Simulation summary

BEEF-vdW predicts that PtGe2 in Fm-3m has a lowest Γ-point phonon frequency excluding acoustic modes (imaginary reported as negative) of 148.6 cm-1.

PBEsol gives Ir₄YCa in F-43m an incompressibility of 202 GPa.

PBEsol gives Al₄Pd₅Mg in P4/mmm a calculated bandgap energy of 0.0 eV.

PBEsol gives Cu2ZnSnSe4 in I-42m (+2% biaxial strain in the (110) plane, other dimensions held) a lowest Γ-point phonon frequency excluding acoustic modes (imaginary reported as negative) of 60.76 cm-1.

HSE06 gives Mg₂Ni₃W in P4/mmm a lowest Γ-point phonon frequency excluding acoustic modes (imaginary reported as negative) of 93.07 cm-1.

r²SCAN+D3(BJ) predicts that YAlO3 in Imma (remark: without LO-TO splitting) has a highest phonon wavenumber at q = 0 (without LO–TO splitting) of 789 cm-1.

PBEsol gives LuNa₃Br₆ in R3 an average volume per atom of 30 A^3/atom.

HSE06 predicts that Cd₄SSe₂Te in Cm has an average volume per atom of 30 A^3/atom.

rVV10 predicts that N2Se3O in Cc (remark: without LO-TO splitting) has a highest phonon wavenumber at q = 0 (without LO–TO splitting) of 779 cm-1.

HSE06 predicts that IrAuS₂ in R-3m (+1% axial strain in the [0001] direction) has a calculated bandgap energy of 2.1 eV.

AM05 predicts that SnCoMn₂ in F-43m (-1% biaxial strain parallel to (111)) (remark: doubtful: the run may have ended in a false, metastable or unconverged electronic or spin state) has a total magnetic moment per atom of 1.9 μB/atom. As measured, unstrained SnCoMn2 (F-43m) has a saturation moment per atom of 0.745 μB (polycrystal, 5 K, SQUID).

r2SCAN gives AuCs₂I in Fm-3m a formation energy of -1.1 eV/atom.